hexagonal sodium yttrium oxide (P6_3/mmc), +1% uniaxial strain along [11-20] by BLYP → average volume per atom 14.9 Å^3/atom; vs lab value: unstrained NaYO2 (C2/c): volume 13.62 Å³/atom (diffraction)
tetragonal AlBN2 (P-4m2), -3% uniaxial strain along [100] by SCAN+rVV10 → average volume per atom 7.8 Å^3/atom
Ga4NP2Sb (P3m1) by MS-PBEl → average volume per atom 20.2 Å^3/atom
orthorhombic InCu2Sb (Pmmm) by OFR2 → average volume per atom 19.1 Å^3/atom
tetragonal Cu5Ni (P4/mmm) by HSE06 → average volume per atom 11.7 Å^3/atom
tetragonal LaTi2Ir2 (I4/mmm) by WC → average volume per atom 19.6 Å^3/atom
fergusonite lutetium orthoniobate (C2/c) by r2SCAN → average volume per atom 11.9 Å^3/atom
tetragonal CsRbAu2H6 (I-4m2) by PBEsol → average volume per atom 16.4 Å^3/atom
NaFeO6Br (P312) by HSE06 → average volume per atom 11.7 Å^3/atom
10H-carborundum (P3m1), at 8 GPa by r2SCAN → average volume per atom 10.0 Å^3/atom; vs lab value: SiC (P3m1) at ambient pressure: volume 10.34 Å³/atom (diffraction)
AlSnCu (Ima2) by PBEsol → average volume per atom 17.1 Å^3/atom
tetragonal Au2ZnSiTe4 (I-4) by LC-ωPBE → average volume per atom 27.9 Å^3/atom
LaLu3N2Se2F2 (Cm), +0.5% biaxial strain in the (010) plane by PBEsol → average volume per atom 18.6 Å^3/atom
orthorhombic Mg2Zn3Se4Te (Imm2), at 2 GPa by r2SCAN → average volume per atom 24.5 Å^3/atom
monoclinic Hf2Ta3VC4 (C2) by HISS+SOC → average volume per atom 13.1 Å^3/atom
gamma-cuprous iodide, at 2 GPa by LDA → average volume per atom 24.5 Å^3/atom; vs lab value: CuI (F-43m) at ambient pressure: volume 29.08 Å³/atom (diffraction)
orthorhombic Ga6AlAsSb6 (Imm2), -1% uniaxial strain along [100] by HISS+SOC → average volume per atom 27.3 Å^3/atom
trigonal ScGa5N6 (P3m1) by PBEsol → average volume per atom 11.8 Å^3/atom
L12 Ni3Mn by LDA → average volume per atom 10.3 Å^3/atom; vs lab value: volume 11.60 Å³/atom (diffraction)
rhombohedral Sc4S (R-3m), at 2 GPa by HSE06 → average volume per atom 22.1 Å^3/atom
rhombohedral ordered Ge0.375Si0.625 (R3m), +1.6% uniaxial strain along [0001] by HSE12s → average volume per atom 21.3 Å^3/atom
TaTiMo2P4 (Amm2) by r2SCAN → average volume per atom 15.0 Å^3/atom
trigonal B6P2AsSb3 (P3m1) by PET-OMat-S (machine-learned potential) → average volume per atom 15.4 Å^3/atom
AgTlInAlF6 (F-43m) by LAK → average volume per atom 15.7 Å^3/atom